Q: What does DFT-PBEsol give for tetragonal Hg2MgSeTe2 in I-4m2?
A: The cell volume per atom is 32.3 Å^3/atom.

Q: What does DFT-PBEsol give for zircon-type LuVO4 in I41/amd?
A: The cell volume per atom is 12.4 Å^3/atom.
Experiment gives it a volume of 12.80 Å³/atom (298 K, diffraction).